Calculated properties

CaAuP (space group P63/mmc)
functional: r2SCAN
CIE 1976 lightness: 74
colour parameter a*: -1
yellowness (b*): 5
metric chroma C*_ab: 5

CaSnB2S6 (space group R-3)
functional: r2SCAN
m_n* parallel to the (001) plane: 0.57 mₑ
m_e*[001]: 1.9 mₑ

K3VO3Se (space group R3c)
functional: r2SCAN
electron band mass: 12.00 mₑ

Rb4CeDy3S8 (space group R-3m)
functional: r²SCAN+rVV10
per-atom electron population of the occupied S(3p) states: 4.9
band center ε_3p − E_VBM of occupied S states: -3.30 eV

K4NpPu3S8 (space group R-3m)
functional: r²SCAN+rVV10 shifted to the HSE06 gap
theoretical absorption onset relative to the band gap: 0.00 eV
direct absorption onset at α = 10 μm⁻¹: 1.90 eV
α at 589 nm (direct transitions only): 14 per μm
ideal solar cell efficiency for a 0.5 μm thick absorber with direct absorption only: 29.0 %

Ba2Pt5Si (space group I4mm)
functional: r2SCAN
volume-normalized absorption cross section of a small nanosphere in water (400–700 nm): 17 μm²/μm³
volume-normalized absorption cross section of a small nanosphere in water (700–1350 nm): 5.9 μm²/μm³

Fr2ZnGe (space group Cmcm)
functional: r²SCAN shifted to the HSE06 gap
theoretical absorption onset relative to the band gap: 0.61 eV
direct absorption onset at α = 10 μm⁻¹: 1.25 eV
α at 589 nm (direct transitions only): 43 per μm
ideal solar cell efficiency for a 0.5 μm thick absorber with direct absorption only: 5.6 %

Zr3FeN (space group Cmcm)
functional: r2SCAN
ħω_p: 2.11 eV
r.m.s. Fermi speed: 2.08 ×10⁵ m/s
resistivity–mean free path product (ρλ): 24.6 ×10⁻¹⁶ Ω m²
ħω_p,min: 1.45 eV
Drude plasma energy (maximum over directions): 2.69 eV
ρλ product along the best axis: 16.3 ×10⁻¹⁶ Ω m²

Pt12AgGa3 (space group P4/mmm)
functional: r2SCAN
Re(ε) at 633 nm: -2.9
ε_2 at 633 nm: 34

Pd3Sb (space group Pmmn)
functional: r2SCAN
per-atom electron population of the occupied Pd(4d) states: 9.4
band center ε_4d − E_F of occupied Pd states: -2.94 eV
per-atom electron population of the occupied Sb(5s) states: 1.6
band center ε_5s − E_F of occupied Sb states: -10.26 eV
per-atom electron population of the occupied Sb(5p) states: 3.2
band center ε_5p − E_F of occupied Sb states: -4.62 eV

Ba2Ca3Si7 (space group P-62m)
functional: r2SCAN
imaginary part of the dielectric constant due to interband transitions at 0.5 eV: 21
imaginary part of the dielectric constant due to interband transitions at 0.75 eV: 22
imaginary part of the dielectric constant due to interband transitions at 1 eV: 12
imaginary part of the dielectric constant due to interband transitions at 1.25 eV: 10
imaginary part of the dielectric constant due to interband transitions at 1.5 eV: 11
imaginary part of the dielectric constant due to interband transitions at 2 eV: 7.4

Ca6Sn2NH (space group Fm-3m)
functional: r2SCAN
theoretical minimum direct band gap: 0.72 eV
theoretical E_g^SOC: 0.63 eV

Pb3Y2Sn3S12 (space group Pmc21)
functional: r2SCAN
m_e* along a: 0.31 mₑ
m_e*[001]: 0.37 mₑ
electron effective mass along b: 0.61 mₑ

Ir3Au2In8 (space group Cmmm)
functional: r2SCAN
theoretical band gap: 0.00 eV

Zr4Cu2C (space group Fd-3m)
functional: r2SCAN
formation energy: -0.39 eV atom⁻¹

Mg4Pd5Bi (space group P4/mmm)
functional: r2SCAN
density of states at the Fermi level: 0.36 per eV per atom

Ti3Ni7 (space group C2/m)
functional: r2SCAN
volume-normalized absorption cross section of a small nanosphere in water (400–700 nm): 8.3 μm²/μm³
volume-normalized absorption cross section of a small nanosphere in water (700–1350 nm): 3.0 μm²/μm³

YHf2Ir2 (space group I4/mmm)
functional: r2SCAN
volume-normalized absorption cross section of a small nanosphere in water (400–700 nm): 15 μm²/μm³
volume-normalized absorption cross section of a small nanosphere in water (700–1350 nm): 6.4 μm²/μm³

KCuFeS2 (space group I-4m2)
functional: r2SCAN
closest Cu–S contact distance: 2.36 Å
closest Fe–S contact distance: 2.36 Å
closest K–S contact distance: 3.37 Å

La2Cu3Sn (space group Fmmm)
functional: r2SCAN
per-atom electron population of the occupied Sn(5s) states: 1.4
band center ε_5s − E_F of occupied Sn states: -7.41 eV
per-atom electron population of the occupied Sn(5p) states: 3.2
band center ε_5p − E_F of occupied Sn states: -1.98 eV

CsTlCoCl4 (space group P21/m)
functional: r²SCAN+U+rVV10
closest Co–Cl contact distance: 2.26 Å
closest Tl–Cl contact distance: 3.14 Å
closest Cs–Cl contact distance: 3.40 Å

V4WMn3 (space group P4/mmm)
functional: r2SCAN
density of states at the Fermi level: 0.42 per eV per atom

VMnAs2 (space group Pnnm)
functional: r2SCAN
C44: 49.4 GPa
C55: 94.3 GPa
C66: 80.4 GPa

anti-ThCr2Si2-type Gd2BiO2
functional: r2SCAN
volume dependence of the magnetic moment, ∂ln m/∂ln V: 0.01
inverse volume compressibility: 71.2 GPa

Ca2PdP (space group P21/m)
functional: r2SCAN
PDOS(E_F) of calcium 3d orbitals per eV per atom of Ca: 0.39
PDOS(E_F) of palladium 4d orbitals per eV per atom of Pd: 0.22
PDOS(E_F) of phosphorus 3p orbitals per eV per atom of P: 0.56

La2PdPt3Al4 (space group P-4m2)
functional: r2SCAN
average volume per atom: 19.5 Å3/atom

K3AsBr6 (space group P21/c)
functional: r²SCAN+rVV10
per-atom electron population of the occupied K(3p) states: 6.0
band center ε_3p − E_VBM of occupied K states: -12.13 eV
per-atom electron population of the occupied As(4s) states: 2.0
band center ε_4s − E_VBM of occupied As states: -9.16 eV
per-atom electron population of the occupied As(4p) states: 2.4
per-atom electron population of the occupied Br(4p) states: 5.5

SrPtAl3 (space group I4mm)
functional: r2SCAN
closest Pt–Al contact distance: 2.51 Å
closest Sr–Al contact distance: 3.27 Å

NiPdS2 (space group P-4m2)
functional: r2SCAN
average Ni Bader charge: 0.58 e
average Pd Bader charge: 0.40 e
average S Bader charge: -0.49 e

CoNi (space group P-3m1)
functional: r2SCAN
μ_Co: 1.92 Bohr magnetons
μ_Ni: 0.80 Bohr magnetons
experimental value: CoNi (alloy, Fm-3m): ordered moment = 1.8 μB (for Co, neutron diffuse scattering), ordered moment = 0.65 μB (for Ni, neutron diffuse scattering)

K3Ca2UO6 (space group C2/m)
functional: r²SCAN+U
μ_U: 0.91 Bohr magnetons

CuMgZnF6 (space group P42nm)
functional: r2SCAN
magnetic moment: 0.00 μB per atom